PET-OMat-S (machine-learned potential) run on Cu3Se2 (space group Cmcm, no. 63) finished: energy of formation = 0.0 eV per atom [lab value: Cu3Se2 (P-421m): formation enthalpy -98.9 kJ/mol (powder, 298.15 K, calorimetry)]
r2SCAN0 run on 2H-silver aluminate, under +2.25% shear between [0001] and [11-20] finished: calculated band gap = 3.9 eV [lab value: unstrained AgAlO2 (β, cristobalite type): band gap 2.95 eV]
hybrid DFT (HSE06) run on In3BAs4 (space group Cm, no. 8) finished: calculated smallest direct gap = 0.228 eV
DFT (r2SCAN) run on Al2CuRh (space group P4/mmm, no. 123) finished: lowest optical phonon at the zone centre (negative if imaginary) = 141.3 cm⁻¹
PBEsol+U run on MnPb2O3 (space group P-3m1, no. 164) finished: net moment = 0.7 μB per atom
DFT (r2SCAN) run on Ge3Sn3C4 (space group R3m, no. 160) finished: density = 6.211 g/cm³, mean distance to the nearest neighbour = 2.166 Å, lattice constant a = 3.139 Å, lattice constant c = 58.46 Å, mean distance from the Sn site to its first shell of neighbours = 2.239 Å
rVV10 run on nitrosyl chloride (space group Pnma, no. 62) finished: bulk modulus = 15 GPa
DFT (r2SCAN) run on CoCr3Mn (space group I4mm, no. 107) (remark: doubtful) finished: volume = 13 Å³ per atom